DFT results

Q: What does rSCAN give for beta-Si3N4 in P63/m (started as P63/m) (remark: doubtful: it includes the strain energy of another functional's geometry)?
A: The formation energy from the elements is -1.3 eV per atom.
Experimentally, it has a formation enthalpy of -828 kJ/mol (powder, 298.15 K, fluorine combustion calorimetry).

Q: What does r2SCAN meta-GGA give for Cu₅In₃O₄ in Cm?
A: The lattice parameter along the a axis is 5.932 Å, the unit cell dimension b is 6.217 Å, the c-axis length is 10.30 Å, the density is 6.348 g/cm3, the mean NN distance is 1.924 Å and the angle between the a and c axes of the conventional cell is 90.69 deg.

Task: estimate the LAK result for Mo3Nb3Al2C4 in P-3m1 (-1.5% uniaxial strain along [11-20], other dimensions held).
Answer: density of electronic states g(E) within roughly 0.4 eV on either side of the Fermi level 0.473 states/eV per atom, strain-induced change in total energy 3.865 meV atom⁻¹ and uniaxial stress (tension positive) -6.193 GPa

Q: What does MACE-MPA-0 (machine-learned potential) give for ordered In₀.₅Al₀.₅Sb in Cm (-1% uniaxial strain along [001])?
A: The strain-induced change in total energy is 0.510 meV atom⁻¹ and the uniaxial stress (tension positive) is -0.494 GPa.

Q: What does MACE-MPA-0 (machine-learned potential) give for Zn2ScAl3O8 in Cm (remark: without LO-TO splitting)?
A: The top zone-centre optical mode is 848 cm-1.

Task: estimate the DFT (PBE) result for Ga₃La₂Mn in P6₃/mmc.
Answer: magnetic moment per atom 0.5 μ_B/atom

Q: What does DFT (PBE) give for RbF in P63/mmc?
A: The density is 3.042 g/cm3, the mean NN distance is 2.775 Å, the lattice parameter along the a axis is 4.807 Å, the c-axis length is 5.700 Å and the min. NN distance for Rb is 2.775 Å.
In experiments on RbF (rock salt, Fm-3m), the density is 3.843 g/cm³ (polycrystal).

Task: estimate the DFT-LDA result for B₈OsRh₃ in Amm2 (-0.8% biaxial strain in the (001) plane).
Answer: V/N 9 Å³/atom

Q: What does DFT (PBEsol) give for ordered Zr₀.₅Ti₀.₅H in Pmmm?
A: The formation energy from the elements is -0.5 eV per atom.

Q: What does DFT (PBEsol) give for NaI in Fm-3m (-4.5% uniaxial strain along [111])?
A: The average electron effective mass is 0.26 mₑ.

Q: What does revTPSS give for Al₅CoCuNi₃ in P4mm (remark: doubtful: it includes the strain energy of another functional's geometry)?
A: The formation energy from the elements is -0.6 eV per atom.

Q: What does DFT-LDA give for O₃Pb₂SSr₂ in Fmm2?
A: The average electron effective mass is 0.32 mₑ.

Q: What does HSE03 give for AgLaO₆Ti₂ in P4/mmm?
A: The calculated smallest direct gap is 3.351 eV.

Q: What does MACE-MPA-0 (machine-learned potential) give for CoNiGe2 in Pmc21 (-1% uniaxial strain along [010])?
A: The V/N is 13 Å³/atom.

Task: estimate the DFT-LDA result for SrCaTiSnO6 in I-4 (-1.5% biaxial strain in the (100) plane, other dimensions held).
Answer: calculated smallest direct gap 2.937 eV

Task: estimate the PBE0@PBE result for SnSSe in C2/m (+0.5% uniaxial strain along [010]).
Answer: calculated smallest direct gap 2.311 eV

Q: What does GFN1-xTB (tight binding) give for Ga₂InN₃ in Cm (-3% uniaxial strain along [010])?
A: The strain-induced change in total energy is 4.847 meV atom⁻¹ and the uniaxial stress (tension positive) is -3.722 GPa.

Task: estimate the Stillinger-Weber (force field) result for ordered ZnSe₀.₇₅Te₀.₂₅ in Cm (+3% uniaxial strain along [010], other dimensions held).
Answer: strain-induced change in total energy 8.631 meV atom⁻¹ and uniaxial stress (tension positive) 3.673 GPa

Q: What does rev-vdW-DF2 give for ordered Sn₀.₅Ge₀.₅Se in Cmc2₁?
A: The density is 5.646 g/cm3, the mean NN distance is 2.703 Å, the lattice parameter along the a axis is 5.860 Å, the unit cell dimension b is 5.897 Å, the c-axis length is 11.89 Å and the average Se-site bond length (first coordination sphere) is 2.725 Å.

Task: estimate the DFT (PBEsol) result for tantalum pentoxide in Pmmn (-1.5% uniaxial strain along [001], other dimensions held).
Answer: average electron effective mass 0.40 mₑ

Task: estimate the r2SCAN meta-GGA result for C₂Ca₃Hf₃Sn₂ in P4̄m2.
Answer: lattice parameter along the a axis 4.695 Å, c-axis length 9.374 Å, density 7.371 g/cm3 and mean NN distance 2.497 Å

Task: estimate the DFT (PBE) result for argutite (germanium dioxide).
Answer: directionally averaged hole effective mass (harmonic mean) 1.299 mₑ

Q: What does DFT (PBEsol) give for HfMoN₂ in P3̄m1?
A: The formation energy from the elements is -1.1 eV per atom.

Q: What does DFT (PBE) give for Cu₂FN in P4̄m2 (+2.4% uniaxial strain along [110])?
A: The V/N is 12 Å³/atom.